Calculated properties

Within DD-r2SCANH, Be4CsP3 in P4/mmm, #123 (+2% uniaxial strain parallel to [100]) is found to have a computed E_g^dir of 1.626 eV.

ZnS in P3m1 (-1% biaxial strain in the (11-20) plane) was studied in Stillinger-Weber (force field), where its strain energy equals 1.253 meV atom⁻¹ and its avg. in-plane stress (+ = tension) equals -1.058 GPa.

SrCaSc2P2O2 in Pm was studied in MACE-MPA-0+D3(BJ) (machine-learned potential) (remark: doubtful: it relaxed to a cell whose proportions differ from the given one's by over 8%), where its formation energy from the elements equals -2.19 eV/atom.

Be5MgS2Te4 in P3m1, #156 was studied in PBEsol+D3(BJ), where its V/N equals 20.2 Å³/atom.

Within HSE06, Sr6SeTe5 in C2/m, #12 is found to have a computed band gap E_g of 2.53 eV.

Within PBEsol, Nb7Au in P4/mmm (at 16 GPa) is found to have a lowest optical phonon frequency at Γ (imaginary shown as negative) of 105.4 cm-1.

Within PBEsol+D3, AlGaSTeSe in P1, #1 is found to have a V/N of 25.0 Å³/atom.

Within PBEsol, Cu2BaO2 in I41/amd, #141 is found to have a V/N of 16.0 Å³/atom. When it is measured, the volume is 16.48 Å³/atom (diffraction).

LiNaTeO4 in I-4, #82 was studied in PET-OMAD-S (machine-learned potential) (remark: without LO-TO splitting), where its ω_max(Γ) equals 775 cm-1.

Within CAM-B3LYP+SOC, CdPb2Se2Te in P-3m1, #164 is found to have a V/N of 29.3 Å³/atom.

ordered MgS0.5Se0.5 in I-42d, #122 was studied in HSE06, where its computed band gap E_g equals 3.99 eV.

L21 InAu2Lu was studied in TM, where its formation energy from the elements equals -0.64 eV/atom.

GeSbSe3 in R3m (on the lattice of GeSbTe3) was studied in LDA, where its computed band gap E_g equals 0.00 eV.

Within PBEsol, AgGeNO in Pmmn (remark: without LO-TO splitting) is found to have an ω_max(Γ) of 842 cm-1.

InCaGeH in P3m1, #156 was studied in SevenNet-0 (machine-learned potential), where its formation energy from the elements equals -0.33 eV/atom.

TlK2RbBr4 in P2/m, #10 ((001) in-plane biaxial strain of +1.2%) was studied in MACE-MPA-0 (machine-learned potential), where its V/N equals 39.5 Å³/atom.

Within HSE06, AlGaYAs3 in C2221, #20 is found to have a computed E_g^dir of 1.935 eV and a directional harmonic mean hole mass ⟨1/m_h*⟩⁻¹ of 1.169 m_0.

Within vdW-DF3-opt1, MgIn2 in Cmmm is found to have a formation energy from the elements of -0.07 eV/atom.

Within LDA, orthorhombic silicon disulfide ([100]–[010] shear strain: +5.4%) is found to have a computed E_g^dir of 2.901 eV.

Within LDA (VWN), B2NP in P-4m2, #115 is found to have a directional harmonic mean hole mass ⟨1/m_h*⟩⁻¹ of 0.275 m_0.

CuAl2AsS2 in I-4m2 was studied in PBEsol (remark: doubtful), where its ε(0) equals 10.0.

PtCuIrNb in Pmmm, #47 was studied in PBEsol (remark: without LO-TO splitting), where its ω_max(Γ) equals 207 cm-1.

InNi2Pt3 in P4/mmm, #123 was studied in PET-OMat-S (machine-learned potential), where its Voigt–Reuss–Hill shear modulus equals 39.40 GPa, its VRH-averaged elastic modulus E equals 110.4 GPa, its C11 equals 209.5 GPa, its C12 equals 166.6 GPa, its C13 equals 180.6 GPa and its C33 equals 200.6 GPa.

NiSc2Mg2 in Fmmm, #69 was studied in HSE06, where its DOS within ~0.4 eV of E_F equals 0.435 states/eV per atom.

aluminum phosphide (AlP) in P42/mnm, #136 was studied in r²SCAN (remark: without LO-TO splitting), where its ω_max(Γ) equals 468 cm-1.

Within HSE06, ordered BaS0.5Te0.5 in P4/mmm, #123 is found to have a computed band gap E_g of 2.53 eV.

Within r2SCAN-L, AlB2-type YB2 in P6/mmm is found to have a formation energy from the elements of -0.62 eV/atom.

V2Cr3 in I4/mmm (-0.5% biaxial strain in the (110) plane) was studied in LDA, where its DOS within ~0.2 eV of E_F equals 0.616 states/eV per atom, its strain energy equals 0.691 meV atom⁻¹ and its avg. in-plane stress (+ = tension) equals -1.852 GPa.

Bi3S3O2 in I4/mmm, #139 ((001) in-plane biaxial strain of +2.4%) was studied in DSH, where its computed band gap E_g equals 0.78 eV.

Sc2MgO4 in Fd-3m, #227 was studied in evGW0@r2SCAN, where its computed band gap E_g equals 6.92 eV.

AgAu4Ni in P4/mmm, #123 was studied in MACE-MPA-0 (machine-learned potential), where its C44 equals 40.64 GPa, its Poisson's ratio (Hill) equals 0.393, its longitudinal wave speed c_L in a polycrystal equals 3.224 km s⁻¹, its speed of sound (shear waves, polycrystal) equals 1.353 km s⁻¹ and its θ_D from the mean sound velocity equals 177.8 K.

ZrLi3NaSe4 in P-43m, #215 was studied in PBEsol, where its directional harmonic mean hole mass ⟨1/m_h*⟩⁻¹ equals 1.653 m_0, its Voigt–Reuss–Hill shear modulus equals 6.59 GPa, its VRH-averaged elastic modulus E equals 17.83 GPa, its C11 equals 38.53 GPa and its C12 equals 11.13 GPa.